Calculated properties

r²SCAN run on tetragonal ZnGa2Se4 (P-42m, #111) finished: gap slope with pressure = 80.2 meV/GPa, computed gap slope with log volume = -3.96 eV, computed least direct gap slope with log volume = -3.96 eV, hydrostatic bulk modulus = 49.4 GPa [lab value: ZnGa2Se4 (defect stannite, I-42m): bulk modulus = 47 GPa (powder, 300 K, high-pressure X-ray diffraction)]
r²SCAN run on tetragonal ZrRh4Zn3 (P4/mmm, #123) finished: mean interband ε2 from 800 to 2500 nm = 25
r²SCAN run on triclinic YSc3Hf (P-1, #2) finished: mean Bader charge (Y) = 0.73 e, mean Bader charge (Sc) = 0.75 e, mean Bader charge (Hf) = -2.85 e
r²SCAN run on tetragonal ZnRu2O6 (P42/mnm, #136) finished: mean spins with what they induce (Ru) = 2.21 μB
r²SCAN run on orthorhombic AgGe2SiP4 (Fmm2, #42) finished: field gradient Vzz (Ag) = 3.92 ×10²¹ V/m², field gradient's asymmetry (Ag) = 0.67, field gradient Vzz (Ge) = -1.40 ×10²¹ V/m², field gradient's asymmetry (Ge) = 0.96, quadrupole coupling size (Ge) = 6.62 MHz, highest NQR line (Ge) = 1.02 MHz
r²SCAN run on rhombohedral Na3MgF6 (R-3, #148) finished: magnetic moment = 0.10 μB/atom
r²SCAN shifted to the HSE06 gap run on ThCu2P2 (P-3m1) finished: refractive index at 589 nm (across c) = 4.52, refractive index at 589 nm (along c) = 4.05
r²SCAN run on hexagonal Hf4SiC2S (P-6m2, #187) finished: nearest neighbours (Hf–C) = 2.27 Å, nearest neighbours (Hf–S) = 2.64 Å, nearest neighbours (Hf–Si) = 2.81 Å
HSE run on orthorhombic Ba2Au5Sb3 (Ibam, #72) finished: computed band gap with spin-orbit coupling = 0.00 eV
r²SCAN run on NbNi4Ru (F-43m) finished: interband ε2 (3 eV) = 25, interband ε2 (5 eV) = 7.7
r²SCAN run on tetragonal Ni4Pt5 (I4/mmm, #139) finished: nearest neighbours (Ni–Ni) = 2.48 Å, nearest neighbours (Pt–Pt) = 2.62 Å
r²SCAN+rVV10 shifted to the HSE06 gap run on monoclinic GdTmCl6 (C2, #5) (remark: 4f levels left out) finished: onset of direct absorption at 1 per μm = 6.09 eV, computed onset above band gap = 0.29 eV, onset of direct absorption at 10 per μm = 7.12 eV, direct absorption at 589 nm = 0.00 per μm, efficiency of an ideal solar cell 0.5 μm thick by direct absorption = 0.0 %
r²SCAN run on LaRhAl2 (Cmcm) finished: nearest neighbours (Rh–Al) = 2.57 Å, nearest neighbours (La–Rh) = 2.80 Å
r²SCAN run on Ba2InGe2 (P4/mbm) finished: electrons per atom (filled shells, Ge 4s) = 1.6, band centre from the Fermi level (filled shells, Ge 4s) = -7.75 eV, electrons per atom (filled shells, Ge 4p) = 3.3, band centre from the Fermi level (filled shells, Ge 4p) = -1.70 eV
r²SCAN+U run on trigonal BiCoPtO6 (P-31c, #163) finished: electrons per atom (filled shells, Bi 6s) = 1.4, band centre from the Fermi level (filled shells, Bi 6s) = -9.23 eV, electrons per atom (filled shells, Bi 6p) = 1.1, band centre from the Fermi level (filled shells, Bi 6p) = -5.06 eV, electrons per atom (filled shells, Co 3d) = 7.1, band centre from the Fermi level (filled shells, Co 3d) = -2.59 eV
r²SCAN shifted to the HSE06 gap run on monoclinic Pb2YSbO6 (C2/m, #12) finished: onset of direct absorption at 1 per μm = 3.55 eV, computed onset above band gap = 0.19 eV, onset of direct absorption at 10 per μm = 4.43 eV, direct absorption at 589 nm = 0.00 per μm, efficiency of an ideal solar cell 0.5 μm thick by direct absorption = 0.9 %
r²SCAN run on tetragonal Ba2SrPd2 (P4/mbm, #127) finished: plasma frequency = 1.44 eV, rms Fermi velocity = 3.09 ×10⁵ m/s, resistivity times mean free path = 76.7 ×10⁻¹⁶ Ω m², lowest plasma frequency = 1.29 eV, highest plasma frequency = 1.51 eV, resistivity times mean free path along best axis = 70.8 ×10⁻¹⁶ Ω m²
r²SCAN run on hexagonal FeRu6P4 (P-6m2, #187), Ru-99 Mossbauer data finished: mean isomer shift against Ru metal = -0.43 mm/s
r²SCAN run on Y3ZnGa2 (P4/mmm) finished: bulk modulus = 70 GPa
r²SCAN+U run on double perovskite Sr2NiUO6 finished: mean spins with what they induce (Ni) = 2 μB
r²SCAN run on tetragonal PbZrO4 (I41md, #109) finished: electron mass (in the ab plane) = 0.34 m_e, electron mass (along c) = 0.26 m_e
r²SCAN run on orthorhombic HfZrSi2 (Pmc21, #26) finished: colour CIELAB (L*) = 75, colour CIELAB (a*) = 2, colour CIELAB (b*) = 5, colour CIELAB (C*) = 6
r²SCAN run on RbPu4O12 (C2/m) finished: net spin moment (with spin-orbit coupling) = 8.43 μB per formula unit
r²SCAN+U run on monoclinic Ba3CrSn2O9 (C2/m, #12) finished: elastic constant (C11) = 302 GPa, elastic constant (C12) = 92.8 GPa, elastic constant (C13) = 85.8 GPa, elastic constant (C22) = 311 GPa, elastic constant (C23) = 88.8 GPa, elastic constant (C33) = 312 GPa
HSE run on orthorhombic KLiWO4·H2O (Pbca, #61) finished: computed band gap = 6.81 eV
r²SCAN run on tetragonal ZrV4Ru5 (P4/mmm, #123) finished: largest spin moment within a sphere = 0.58 μB
r²SCAN run on orthorhombic Fe5Zn3 (Cmmm, #65) finished: volume = 12.3 Å³/atom
r²SCAN+rVV10 run on Ba2GaSnAs (P21/m) finished: bulk over shear modulus = 1.81, longitudinal sound speed = 3.26 km/s, transverse sound speed = 1.84 km/s, mean sound speed = 2.05 km/s, Debye temperature = 185 K, minimum lattice thermal conductivity = 0.36 W/(m K)
r²SCAN run on trigonal ThPa2O6 (P-3m1, #164) finished: unscreened plasma energy of free electrons = 1.46 eV, least unscreened plasma energy over polarisations = 0.38 eV, lowest plasmon = 12.32 eV, sunlight absorbed by an opaque piece = 76 %, daylight through a 10 nm film = 91 %, width of hyperbolic range = 0.00 eV
r²SCAN run on monoclinic La5Ni2Au5 (C2/m, #12) finished: absorption of a small sphere in water (400 to 700 nm) = 23 μm²/μm³, absorption of a small sphere in water (700 to 1350 nm) = 5.6 μm²/μm³
r²SCAN run on monoclinic MgSc2Hf3N6 (C2/m, #12) finished: elastic constant (C44) = 174 GPa, elastic constant (C55) = 177 GPa, elastic constant (C66) = 178 GPa, elastic constant (C15) = 3.1 GPa, elastic constant (C25) = 1.9 GPa, elastic constant (C35) = 10.9 GPa
r²SCAN run on tetragonal CoGe2 (I4/mcm, #140) finished: bulk modulus = 144 GPa